DFT results

Calculations on bct Sn (space group I4/mmm) ((110) biaxial strain, ε = +1.2%) with DFT (PBEsol) yield a volume of 27 Å³/atom. In the lab, unstrained Sn (I4/mmm) shows a volume of 29.51 Å³/atom (diffraction). With revPBE, we obtain for LaO₆Sr₂Ti (space group Fm-3m) (remark: doubtful: it includes the strain energy of another functional's geometry) an energy of formation of -2.7 eV/atom. With MACE-MPA-0 (machine-learned potential), we obtain for GaN₃Y₂ (space group P3m1) a volume of 16 Å³/atom. With DFT (PBE), we obtain for Pb2SnTiO6 (space group R3m) (+1% biaxial strain in the (0001) plane) a volume of 14 Å³/atom. Calculations on H₄Zr (space group Cmcm) with DFT (PBEsol) yield an energy of formation of -0.2 eV/atom. With WC, we obtain for Al₂Rh (space group P4/mmm) (in the Al₂Cu lattice) a density of states within about 0.2 eV of the Fermi level of 0.429 states/eV per atom and a mean Fermi velocity of 7.190 10⁵ m/s. Calculations on Pt₃S₆Se₂Ti (space group P3m1) with PBE+D3(BJ) yield a lattice constant a of 3.580 Å, a lattice constant c of 20.00 Å, a density of 7.357 g/cm³, a mean distance to the nearest neighbour of 2.428 Å, a shortest distance from Se to its first shell of neighbours of 2.473 Å and a longest distance from Se to its first shell of neighbours of 2.479 Å. With DFT (PBE), we obtain for 4H-ZnS (space group P63mc) (started as P63mc (form 1)) an energy of formation of -0.8 eV/atom. Experiment gives ZnS (sphalerite, F-43m) a formation enthalpy of -205.98 kJ/mol (298.15 K). Calculations on Mn₅Pr₂Si₄ (space group Fmmm) with DFT (PBE) yield a lattice constant a of 5.568 Å, a lattice constant b of 9.606 Å and a lattice constant c of 13.57 Å. With revPBE, we obtain for ordered Sn₀.₅Si₀.₅O₂ (space group Pmma) (remark: doubtful) a hole mass (harmonic mean over directions) of 1.604 m_e. With PET-OMat-S (machine-learned potential), we obtain for InLiTe₂ (space group P-4m2) (remark: without LO-TO splitting) a top optical phonon of 302 cm-1. With DFT-LDA, we obtain for ordered Cs₀.₅Rb₁.₅HBr (space group I4/mmm) (remark: without LO-TO splitting) a top optical phonon of 427 cm-1. With vdW-DF-C09, we obtain for ordered Ge₀.₂₅Si₀.₇₅O₂ (space group C2/m) a hole mass (harmonic mean over directions) of 1.242 m_e. Calculations on O₂Zr (space group P4₂/nmc) (pressure: 4 GPa) with DFT (PBE) yield a lowest optical phonon at the zone centre (negative if imaginary) of 102.2 cm⁻¹, a mean electronic relative permittivity of 5.513, a long-wavelength refractive index (mean over directions) of 2.348 and a birefringence (extraordinary less ordinary index) of -0.140. As measured, O2Zr (phase not stated) at ambient pressure has a size of the birefringence of 0.07. As measured, O2Zr (tetragonal, P42/nmc) has a refractive index of 2.05 (film, visible region, approximate). As measured, O2Zr (tetragonal, P42/nmc) at ambient pressure has an electronic permittivity of 4.9 (average over directions). With DFT (r2SCAN), we obtain for O₂Ti (space group Pnma) (remark: doubtful: it includes the strain energy of another functional's geometry) an energy relative to the rutile structure of 65.11 meV/atom. Calculations on AsBiSr₃ (space group Pm-3m) with DFT (PBEsol) yield a shear modulus (Hill average) of 20.61 GPa, a Young's modulus (Hill average) of 50.58 GPa, an elastic constant C11 of 83.38 GPa, an elastic constant C12 of 4.65 GPa, an elastic constant C44 of 12.95 GPa and a Poisson's ratio (Hill average) of 0.227. With DFT (r2SCAN), we obtain for C₂SiTa (space group P-4m2) a volume of 12 Å³/atom. Calculations on MnFe2Ni9 (space group Cmmm) with MACE-MPA-0 (machine-learned potential) yield a shear modulus (Hill average) of 101.0 GPa and a Young's modulus (Hill average) of 259.9 GPa. With optB88-vdW, we obtain for HfS₇SeSn₃ (space group Pm) (+2% strain applied along the [100] axis) an energy relative to the unstrained cell of 2.545 meV/atom and a uniaxial stress, positive in tension of 1.702 GPa. With DFT (PBEsol), we obtain for ordered In₀.₅Ga₀.₅N (space group R-3m) a volume of 11 Å³/atom. With DFT (PBE), we obtain for Sn3Si4Ge7 (space group R3m) (-1.6% biaxial strain in the (0001) plane) a strain normal to the (0001) plane of 0.645 %. With PBE+D3(BJ), we obtain for B₂Ga₂InN₅ (space group I-4m2) a mean electron mass of 0.26 m_e. With DFT (r2SCAN), we obtain for ordered Ta₀.₇₅Nb₀.₂₅ (space group Fm-3m) a calculated band gap of 0.0 eV. Calculations on ordered InP₀.₂₅As₀.₇₅ (space group Amm2) with DFT (PBEsol) yield a lattice constant a of 4.267 Å, a lattice constant b of 8.538 Å, a lattice constant c of 12.08 Å, a density of 5.397 g/cm³ and a mean distance to the nearest neighbour of 2.594 Å. With DFT (PBE), we obtain for Br₃Cl₃K₂Ru (space group R3m) ((0001) biaxial strain, ε = +1%) a volume of 30 Å³/atom. With DFT (PBEsol), we obtain for ordered AlAs₀.₅Sb₀.₅ (space group Pmn2₁) (ε = -4.5% along [010], all other strain components zero) a lowest optical phonon at the zone centre (negative if imaginary) of 49.27 cm⁻¹. With MACE-MPA-0 (machine-learned potential), we obtain for AlGa₄InP₆ (space group R3) an energy of formation of -0.4 eV/atom. With DFT (PBEsol), we obtain for NiSiTa (space group F-43m) (remark: without LO-TO splitting) a top optical phonon of 310 cm-1. Calculations on La2C3 (space group I-43d) (-1.5% uniaxial strain along [111]) with MACE-MPA-0 (machine-learned potential) yield an energy relative to the unstrained cell of 1.252 meV/atom and a uniaxial stress, positive in tension of -1.573 GPa. With r²SCAN+D4, we obtain for ordered MgS₀.₄Se₀.₂Te₀.₄ (space group I-4m2) a calculated band gap of 2.4 eV. With PW91, we obtain for rock-salt SbSn (space group Fm-3m) (remark: without LO-TO splitting) a top optical phonon of 72 cm-1. Calculations on CdGaMn₂Ni₄ (space group R-3m) with vdW-DF-cx yield a density of states within about 0.2 eV of the Fermi level of 0.741 states/eV per atom, a spin polarisation near the Fermi level of -36.76 % and a largest spin moment on one atom of 3.431 μB.